How well do first-principles methods describe C18H21O6P (P1)?

Volume. Calculations give 9.23 Å³/atom with r2SCAN+rVV10. Experiment gives 9.64 Å³/atom (100 K, diffraction).